Calculated properties

We ran HSE06 hybrid DFT on Nb4W3Mo2 (No. 164) (remark: doubtful: it includes the strain energy of another functional's geometry) and found that its ΔHf is -0.1 eV/atom.
We ran r2SCAN+rVV10 on PbZn3SeTe3 (No. 25) and found that its ΔHf is -0.5 eV/atom.
We ran SevenNet-0 (machine-learned potential) on ZrPtPdMg (No. 216) and found that its ΔHf is -0.8 eV/atom.
We ran DFT-LDA on HfZrSe2Te2 (No. 164) and found that its ΔHf is -1.1 eV/atom.
We ran PET-OMat-S (machine-learned potential) on TiIr (No. 62) and found that its ΔHf is -0.8 eV/atom.
We ran DFT-LDA on Hf8CN (No. 225) (remark: doubtful: it includes the strain energy of another functional's geometry) and found that its ΔHf is -0.6 eV/atom.
We ran DFT-LDA on ZrWN2 (No. 187) (remark: doubtful: it includes the strain energy of another functional's geometry) and found that its ΔHf is -1.3 eV/atom.
We ran PET-OMat-S (machine-learned potential) on CaCo2SiP (No. 107) and found that its ΔHf is -0.8 eV/atom.
When In2AlNAs2 (No. 156) is calculated with PET-MAD-S 1.6 (machine-learned potential), the ΔHf is -0.2 eV/atom.
When ZrVAl2 (P4/mmm) is calculated with MACE-MPA-0 (machine-learned potential), the ΔHf is -0.3 eV/atom.
When CaYPd2 (No. 123) is calculated with DFT (PBEsol), the ΔHf is -0.8 eV/atom.
We ran DFT (PBEsol) on BaAlBSnO6 (No. 146) and found that its ΔHf is -2.4 eV/atom.
When Ge3Si2C3 (No. 42) is calculated with DFT (PBEsol), the ΔHf is 0.3 eV/atom.
We ran rev-vdW-DF2 on LiSi (P3m1) and found that its ΔHf is -0.1 eV/atom. Experimentally, LiSi (I41/a) has a formation enthalpy of -37 kJ/mol (at 298 K, from hydrogen sorption equilibria).
We ran HSE06 hybrid DFT on Sn8PbSi (No. 82) and found that its ΔHf is 0.1 eV/atom.
We ran r2SCAN meta-GGA on WTi2O6 (No. 5) (remark: doubtful) and found that its ΔHf is -2.6 eV/atom.
When TiHfCu2Ge4 (No. 99) is calculated with DFT (PBEsol), the ΔHf is -0.4 eV/atom.
When TiAu2Cu (P4mm) is calculated with DFT-LDA, the ΔHf is -0.2 eV/atom.
We ran r2SCAN meta-GGA on CaYPS (R3m) and found that its ΔHf is -2.1 eV/atom.
When HfAg2 (No. 191) is calculated with TM, the ΔHf is 0.0 eV/atom.
We ran DFT-LDA on In3GaTe2SeS (No. 8) and found that its ΔHf is -0.4 eV/atom.
We ran r2SCAN meta-GGA on Sr2Mg2ZnAg3Si4 (Cm) (remark: doubtful: it includes the strain energy of another functional's geometry) and found that its ΔHf is -0.2 eV/atom.
We ran rVV10 on NbWSe2Te2 (No. 156) and found that its ΔHf is -0.4 eV/atom.
We ran DFT (PBEsol) on CsLaTe2 (No. 160) and found that its ΔHf is -1.4 eV/atom.
We ran SG4 on PbSnSTe (No. 12) and found that its ΔHf is -0.4 eV/atom.
When Ba4MgTe5 (R-3m) is calculated with GAM, the ΔHf is -1.2 eV/atom.
When Mg3Cd2ZnO6 (No. 38) is calculated with rVV10, the ΔHf is -2.0 eV/atom.
When SnClBr3 (No. 9) is calculated with HSE06+D3(BJ), the ΔHf is -1.0 eV/atom.
When Sn6SiO8 (No. 216) is calculated with DFT-LDA, the ΔHf is -1.8 eV/atom.
We ran BEEF-vdW on Mo2RuCu (Fm-3m) and found that its ΔHf is 0.4 eV/atom.
When MnCr2Se4 (P-1) is calculated with WC (remark: doubtful: it includes the strain energy of another functional's geometry), the ΔHf is -0.5 eV/atom.
When Mg4BiSbN6 (No. 8) is calculated with DFT (PBEsol) (remark: doubtful: two programs disagree under PBEsol), the ΔHf is -0.3 eV/atom.